Compound & Symmetry & Theory & Cell volume per atom [Å³/atom] & measured \\
\hline
BaSrAl2Si2N6 & Pmc21, orthorhombic & HSE06 & 12 & - \\
AlN & P6cc & r2SCAN & 13 & AlN (P63mc): volume = 10.43 Å³/atom (diffraction) \\
GeWO4 & C2/m, monoclinic & r2SCAN+rVV10 & 10 & - \\
CaSiP2 & Fdd2, orthorhombic & r2SCANh & 22 & - \\
PdF2 & I4/m & r2SCAN & 18 & PdF2 (P42/mnm): volume = 13.64 Å³/atom (diffraction) \\
RbSbF6 & R-3 & r2SCAN & 16 & - \\
PtGe2O6 & Pbcn & r2SCAN & 10 & - \\
BeThN2 & Pna21, orthorhombic & r2SCAN & 15 & - \\